First-principles data

At the r2SCAN shifted to the HSE06 gap level, SrAg(SeO3)2 (space group C2/c, no. 15) shows a refractive index for 589 nm light polarised at an angle of 21° to the a-axis of 1.77, a RI at 589 nm (22° from the c axis) of 2.08 and a refractive index along the b axis at 589 nm of 2.76. In the lab, GeO2 (P3121) shows a refractive index of 1.735 (at 589 nm, along c, polarizing microscope). In the lab, GeO2 (P3221) shows a refractive index of 1.695 (single crystal, at 589 nm, in the basal plane, polarizing microscope). According to r2SCAN shifted to the HSE06 gap, GeO2 (space group I41/amd, no. 141) has an ordinary refractive index at 589 nm of 1.86 and a refractive index nc at 589 nm of 1.90. According to r2SCAN+U shifted to the HSE06 gap, FrUF6 (space group R-3, no. 148) has an ordinary refractive index at 589 nm of 1.55 and a refractive index nc at 589 nm of 1.57. According to r2SCAN shifted to the HSE06 gap, Rb2Sr2TeO6 (space group C2/m, no. 12) has a refractive index at 589 nm nearly normal to the ab plane of 1.70, a refractive index for 589 nm light polarised at an angle of 7° to the a-axis of 1.73 and a refractive index along the b axis at 589 nm of 1.73. Experimentally, Bi4Ti3O12 (phase not stated) has a refractive index of 2.6725 (at 589 nm). At the r2SCAN shifted to the HSE06 gap + SOC level, monoclinic Bi4Ti3O12 shows a RI at 589 nm (30° from the c axis) of 2.49, a refractive index for 589 nm light polarised at an angle of 20° to the a-axis of 2.50 and a refractive index along the b axis at 589 nm of 2.57. According to r2SCAN+rVV10 shifted to the HSE06 gap, Y2Te3 (space group Fddd, no. 70) has a refractive index along the a axis at 589 nm of 3.63, a refractive index along the b axis at 589 nm of 3.56 and a refractive index nc at 589 nm of 3.57. According to r2SCAN shifted to the HSE06 gap, Bi2MgInO6 (space group R3) has an ordinary refractive index at 589 nm of 2.71 and a refractive index nc at 589 nm of 2.32. According to r2SCAN shifted to the HSE06 gap, BaVS3 (space group Cc, no. 9) has a refractive index at 589 nm for light polarized almost perpendicular to the bc plane of 2.78, a refractive index along the b axis at 589 nm of 3.10 and a RI at 589 nm (4° from the c axis) of 3.23. According to r2SCAN+rVV10 shifted to the HSE06 gap, C4H10BN3 (space group P21/c, no. 14) has a refractive index along the b axis at 589 nm of 1.62, a refractive index for 589 nm light polarised at an angle of 21° to the a-axis of 1.68 and a RI at 589 nm (33° from the c axis) of 1.72. According to r2SCAN+rVV10 shifted to the HSE06 gap, Na2PtTe2 (space group Cmc21, no. 36) has a refractive index along the a axis at 589 nm of 4.48, a refractive index along the b axis at 589 nm of 3.09 and a refractive index nc at 589 nm of 3.62. According to r2SCAN shifted to the HSE06 gap, LuHPo (space group P-6m2, no. 187) has an ordinary refractive index at 589 nm of 3.63 and a refractive index nc at 589 nm of 3.87. At the r2SCAN+rVV10 shifted to the HSE06 gap level, Tl3LaPu2Se6 (space group C2/m, no. 12) shows a refractive index at 589 nm nearly normal to the ab plane of 2.75, a refractive index for 589 nm light polarised at an angle of 9° to the a-axis of 2.83 and a refractive index along the b axis at 589 nm of 2.91.